DFT results

DFT-PBEsol predicts that Sn7C in P-43m has a volume per atom of 29.3 Å³/atom.

DFT-HSE06 gives In2GaAsP2 in I-4m2 a volume per atom of 24.7 Å³/atom.

DFT-HSE06 predicts that Cs2YbCl4 in I4/mmm (under 1.5 GPa) has a volume per atom of 34.6 Å³/atom.

r²SCAN+D3(BJ) gives AlSiP in Cm a volume per atom of 20.3 Å³/atom.

MS-B86bl gives ordered AlP0.8As0.2 in I-4m2 a volume per atom of 21.3 Å³/atom.

vdW-DF predicts that SrPtZnSi2 in F222 has a volume per atom of 19.7 Å³/atom.

r²SCAN+SOC predicts that TiIn in P4/mmm has a volume per atom of 18.9 Å³/atom.

r²SCAN+D3(BJ) predicts that lithium tetrabromozincate in P-42m has a volume per atom of 26.3 Å³/atom. In the lab, Li2ZnBr4 (Pnma) shows a volume of 24.79 Å³/atom (diffraction).

SevenNet-l3i5 (machine-learned potential) predicts that CdTl4P4S in R3m has a volume per atom of 28.3 Å³/atom.

DFT-r2SCAN predicts that CaZnTeO5 in C2/c has a volume per atom of 13.0 Å³/atom.

BLYP+D3 gives ordered CdS0.4Se0.6 in R3m a volume per atom of 27.1 Å³/atom.

r²SCAN+rVV10 predicts that GeSb2S2Te2 in R3m has a volume per atom of 27.1 Å³/atom.

DFT-PBEsol predicts that Cu2ZnPbS4 in I-42m has a volume per atom of 20.2 Å³/atom.

MACE-MPA-0 (machine-learned potential) gives SrCaAl4O8 in F-43m a volume per atom of 11.5 Å³/atom.

SG4 predicts that Pb3SnS4 in R-3m (under 8 GPa) has a volume per atom of 22.4 Å³/atom.

DFT-r2SCAN gives Sn2SiGe3 in P3m1 a volume per atom of 26.3 Å³/atom.

DFT-PBEsol predicts that GaAl3N3P in Amm2 (-0.5% strain applied along the [010] axis) has a volume per atom of 12.7 Å³/atom.

BEEF-vdW gives Mo2WN6 in C222 a volume per atom of 21.0 Å³/atom.

DFT-r2SCAN gives SnGe2N4 in Imma (+1% (010) biaxial strain) a volume per atom of 11.2 Å³/atom.

r²SCAN+SOC gives ordered Sn0.875Ge0.125 in Cm (under 6 GPa) a volume per atom of 30.3 Å³/atom.

r²SCAN+D3(BJ)-ATM gives Ag2ZrF6 in P-31m a volume per atom of 15.5 Å³/atom.

PET-MAD-S 1.6 (machine-learned potential) predicts that FrRb2Ag3Sb2 in R-3m has a volume per atom of 35.6 Å³/atom.

DFT-HSE06 gives ordered Mg3In0.5Al0.5 in Amm2 a volume per atom of 21.9 Å³/atom.

MS-B86bl predicts that BaMg2N2 in P-3m1 (under 3 GPa) has a volume per atom of 15.5 Å³/atom.

vdW-DF2 predicts that Mg4ZnTe5 in R3m has a volume per atom of 35.1 Å³/atom.

OFR2 predicts that Ta4Cu3 in P6/mmm has a volume per atom of 15.0 Å³/atom.

PET-OMat-S (machine-learned potential) gives InGaPSb in R3m a volume per atom of 28.4 Å³/atom.

DFT-r2SCAN predicts that Zr2BTe in P63/mmc has a volume per atom of 19.4 Å³/atom.

DFT-HSE06 gives BeCdSi2Bi4 in I-4 a volume per atom of 30.1 Å³/atom.

DFT (LDA) gives Hf4PbGeAs6 in I-42m a volume per atom of 18.9 Å³/atom.

EAM (force field) predicts that Ti4W5 in P-3m1 has a volume per atom of 16.6 Å³/atom.

BEEF-vdW gives HfZrSi in Ima2 a volume per atom of 19.0 Å³/atom.